Pb₅Sn₂Se₂Te₅ (R3m, rhombohedral), at 1 GPa by r2SCAN meta-GGA -> calculated energy band gap 0.6 eV
W₃ZrS₇Se, freestanding sheet by r2SCAN meta-GGA -> calculated energy band gap 0.0 eV
Ba2MnO3 (P-3m1), at 16 GPa by PBEsol+SOC -> calculated energy band gap 0.0 eV
ScTa₂Ga₄ (I4/mmm, tetragonal) by r²SCAN+D3(BJ)-ATM -> calculated energy band gap 0.0 eV
TaRhCoZn (F4̄3m, cubic) by HSE06 hybrid DFT -> calculated energy band gap 0.0 eV
Ni₆SiGe (P4/mmm, tetragonal), +2% uniaxial strain along [100], other dimensions held by HSE06 hybrid DFT -> calculated energy band gap 0.0 eV
PdGa (Pm-3m) by HSE06 hybrid DFT -> calculated energy band gap 0.0 eV
Cs2PdS2 (Cmc21), -3.6% biaxial strain in the (100) plane by DFT-LDA -> calculated energy band gap 0.9 eV
cesium hexafluorotantalate (R3̄m, rhombohedral), on the lattice of RbTaF6 by r2SCAN meta-GGA -> calculated energy band gap 6.9 eV
LaNi7O12 (Im-3) by DFT (PBEsol) -> calculated energy band gap 0.0 eV
Mn₂Pd₃Al (P4mm, tetragonal), spins alternating (101) planes by MS-PBEl -> calculated energy band gap 0.0 eV
KSeO₄ (P1̄, triclinic) by DFT-LDA -> calculated energy band gap 3.1 eV
rhombohedral bismuth telluride, +0.8% uniaxial strain along [0001] by rVV10 -> calculated energy band gap 0.3 eV; vs observed: unstrained Bi2Te3 (R-3m): band gap 0.13 eV (298 K)
CoIr3 (Pm-3m), +2.4% biaxial strain in the (001) plane, other dimensions held by SCAN+rVV10 -> calculated energy band gap 0.0 eV
Co₆LiZnGa₄ (I4/mmm, tetragonal), +1% biaxial strain in the (100) plane by HSE06 hybrid DFT -> calculated energy band gap 0.0 eV
Cd2Be3Te5 (I-4m2) by HSE06 hybrid DFT -> calculated energy band gap 2.6 eV
Pb2HfNbO6 (P4/mmm), P4/mmm order with 67% unlike pairs by HSE06 hybrid DFT -> calculated energy band gap 0.0 eV
Ru3NiAl6 (Amm2) by HSE06 hybrid DFT -> calculated energy band gap 0.0 eV
CuAl2-type iron digermanide, +3% uniaxial strain along [100], other dimensions held by DFT (PBEsol) -> calculated energy band gap 0.0 eV; vs observed: unstrained FeGe2 (I4/mcm): band gap 0 eV (metallic, no gap)
WMoO₆, freestanding sheet by DFT-LDA -> calculated energy band gap 1.3 eV
Cd₄HgSTe₄ (Cm, monoclinic) by HSE06 hybrid DFT -> calculated energy band gap 1.1 eV
PtCu₃Al (Imm2, orthorhombic), +2.25% shear strain between [001] and [100] by HSE06 hybrid DFT -> calculated energy band gap 0.0 eV
GeTeSe (P3̄m1, trigonal), on the lattice of PtTeSe by HSE06 hybrid DFT -> calculated energy band gap 0.0 eV
LaIrCu (Imma, orthorhombic) by HSE06 hybrid DFT -> calculated energy band gap 0.0 eV